Simulation summary

r²SCAN run on V2CuNi5 in Cmmm finished: density of states within about 0.4 eV of the Fermi level = 0.767 states/eV per atom
HSE06 run on HfTa2WSi2 in Fmm2, germanium substitutional on silicon (GeSi), 1-in-12 replacement finished: substitution energy = 0.77 eV
PBEsol run on Pt6Cu5Sb, thin film exposing the (001) face, around 12 Å in thickness, indices relative to the ordered structure's axes finished: density of states within about 0.2 eV of the Fermi level = 0.478 states/eV per atom
HSE06 run on LaPdGa in P-62m finished: computed band gap = 0.00 eV
HSE06 run on W2MoReS8 in Imm2, antimony substitutional on tungsten (SbW), 1-in-4 replacement (remark: doubtful: it includes the strain energy of another functional's geometry) finished: substitution energy = 5.74 eV
HSE06 run on ScIn3S6 in P2_1/m, tin substitutional on scandium (SnSc), 1-in-4 replacement (remark: doubtful: it includes the strain energy of another functional's geometry) finished: substitution energy = 4.75 eV
r2SCAN+D4 run on Cd5B3O9Cl in Cm, neutral oxygen vacancy (VO) (site 3 of 5), 36-site supercell, all Δμ = 0 relative to the elemental phases (remark: doubtful: it includes the strain energy of another functional's geometry) finished: formation energy = 5.06 eV
HSE06 run on ordered Hg0.5Zn0.5S0.5Se0.5(010) surface in Pm, 6.0 Å slab finished: computed band gap = 2.40 eV
PET-OMat-S (machine-learned potential) run on SrRhCoSi2(100) surface in I-4m2, 8.0 Å slab finished: surface energy = 1.31 J/m2
SG4 run on Sc2Zn2Al(100) surface in P4/mbm, 13.4 Å slab (remark: doubtful: it includes the strain energy of another functional's geometry) finished: surface energy = 1.62 J/m2
r²SCAN run on TaNi in P6_3/mmc, silver substitutional on nickel (AgNi), 1-in-18 replacement finished: substitution energy = 1.86 eV
optB88-vdW run on Sc2Pt2Ga(100) surface in Immm, 8.5 Å slab finished: density of states within about 0.2 eV of the Fermi level = 0.799 states/eV per atom
optB86b-vdW run on MoCrPt14 in P4/mmm, neutral chromium antisite on the platinum site (CrPt) (site 3 of 5), 32-site supercell, all Δμ = 0 relative to the elemental phases (remark: doubtful: it includes the strain energy of another functional's geometry) finished: formation energy = -1.32 eV
rev-vdW-DF2 run on Ti2NbRu6Al3(10-10) surface in P-3m1, 7.4 Å slab finished: work function = 4.36 eV
vdW-DF-C09 run on RuCuAl2(110) surface in Fm-3m, 6.3 Å slab finished: work function = 4.68 eV
HISS run on gamma-GaSe in R3m, Ag substituting for Ga (site 1 of 2), 1 in 14 finished: computed widest gap near the Fermi level = 1.145 eV, computed gap between filled and empty levels = 0.439 eV [experiment: undoped GaSe (R3m): band gap = 2.01 eV (295 K, photoluminescence peak)]
HSE06 run on CaLaS2(110) surface in P4/mmm, 17.2 Å slab finished: computed band gap = 0.00 eV
TM run on Na4AgI5 in R-3m, neutral iodine vacancy (VI) (site 1 of 3), supercell of 30 atoms (remark: doubtful: the moment doesn't fit the electron count, so bands are partly filled on this k-mesh) finished: net spin moment of the cell = 0.875 μB, largest spin moment on one atom = 0.022 μB
r²SCAN run on Mg2Si in Fm-3m, Ir substituting for Mg, 1 in 32 finished: substitution energy = 1.46 eV
PBEsol run on Gd2O3 in Ia-3, In substituting for Gd (site 1 of 2), 1 in 16 finished: net spin moment of the cell = 105 μB, largest spin moment on one atom = 6.852 μB
PBEsol run on Mg2FeO4 in I41/amd finished: lattice constant a = 5.875 Å, lattice constant c = 8.315 Å
SCAN run on Ca2TiGeO6 in I4/m (remark: doubtful: it includes the strain energy of another functional's geometry) finished: energy of mixing from CaTiO3 and CaGeO3 in the I4/mcm structure = -22.53 meV/atom
HSE12s run on Cu2TiTe3 in P2_1/m, nanosheet, 2-layer stack finished: ionization potential = 4.73 eV
PBEsol run on CaYRhPd in F-43m, gold substitutional on palladium (AuPd), 1-in-8 replacement finished: density of states within about 0.4 eV of the Fermi level = 0.449 states/eV per atom